Q: What does MACE-MPA-0 (machine-learned potential) give for Ni₆SbSe₂ in #107?
A: The bulk modulus B is 120 GPa.

Task: estimate the PET-OMAD-S (machine-learned potential) result for Al₃N₈Nb₃ in #166.
Answer: bulk modulus B 216 GPa

Task: estimate the DFT (PBEsol) result for wurtzite AsGa.
Answer: bulk modulus B 70 GPa
As measured, AsGa (zincblende, F-43m) has a bulk modulus of 75.3 GPa.

Q: What does DFT (PBE) give for rock-salt InTe?
A: The bulk modulus B is 40 GPa.
In the lab, it shows a bulk modulus of 69.7 GPa (6-coordinate).

Task: estimate the WC result for As₂CaMg₂ in #164.
Answer: bulk modulus B 54 GPa

Task: estimate the PET-OMat-S (machine-learned potential) result for AlAs₂In in #115 (fixed InAlP₂ cell).
Answer: bulk modulus B 96 GPa

Task: estimate the PET-OMat-S (machine-learned potential) result for Fe3Co2Pd in P4/mmm.
Answer: bulk modulus B 173 GPa

Q: What does PBE+D3(BJ) give for monoclinic InSe?
A: The bulk modulus B is 33 GPa.
As measured, it has a bulk modulus of 44 GPa (equation-of-state fit).

Q: What does MACE-MPA-0 (machine-learned potential) give for LaMgSi in #109?
A: The bulk modulus B is 59 GPa.

Task: estimate the EAM (force field) result for CoFeNiPt in #6.
Answer: bulk modulus B 178 GPa

Q: What does revPBE+D3(BJ) give for rock-salt OSr in #225?
A: The bulk modulus B is 88 GPa.
Experiment gives it a bulk modulus of 86.16 GPa (rock salt, single crystal, 298 K, isothermal, ultrasonic pulse).

Q: What does DFT (PBEsol) give for NSc in #194 (initialized in the NiAs-type phase)?
A: The bulk modulus B is 198 GPa.
In experiments on NSc (Fm-3m), the bulk modulus is 221 GPa (powder, synchrotron XRD in a diamond anvil cell to 53.9 GPa).

Q: What does MACE-MPA-0 (machine-learned potential) give for LaSSeTl in #160?
A: The bulk modulus B is 36 GPa.

Task: estimate the DFT (PBEsol) result for fluorite-type F₂Hg.
Answer: bulk modulus B 100 GPa
In the lab, F2Hg (Fm-3m) shows a bulk modulus of 94.4 GPa (powder, high-pressure X-ray diffraction).

Task: estimate the SevenNet-l3i5 (machine-learned potential) result for SnS in Fm-3m (on the lattice of PbS).
Answer: bulk modulus B 39 GPa
In the lab, unstrained SnS (Pnma) shows a bulk modulus of 38.68 GPa (polycrystal, 97% dense, ultrasonic speeds).

Task: estimate the PET-MAD-S 1.6 (machine-learned potential) result for Ru3SiGe4 in P3m1.
Answer: bulk modulus B 120 GPa

Q: What does MACE-MPA-0 (machine-learned potential) give for CHfMoN in #156?
A: The bulk modulus B is 249 GPa.

Q: What does DFT (PBEsol) give for AlAsGa₂P₂ in #119?
A: The bulk modulus B is 80 GPa.

Q: What does DFT-LDA give for Al₃AsP₂ in #156?
A: The bulk modulus B is 84 GPa.

Q: What does rigid-ion Morse (force field) give for GeMgO₅Ti in #38?
A: The bulk modulus B is 171 GPa.

Task: estimate the DFT (PBEsol) result for AgNO₃ in #167.
Answer: bulk modulus B 45 GPa
Experiment gives AgNO3 (Pbca) a bulk modulus of 28.8 GPa.

Q: What does PET-OMAD-S (machine-learned potential) give for NbWAl10 in R-3?
A: The bulk modulus B is 118 GPa.

Q: What does PET-OMat-S (machine-learned potential) give for CoRuSi₈Ti₂ in #10?
A: The bulk modulus B is 128 GPa.

Task: estimate the PET-OMAD-S (machine-learned potential) result for Ti3Mo3C2O4 in P-3m1.
Answer: bulk modulus B 257 GPa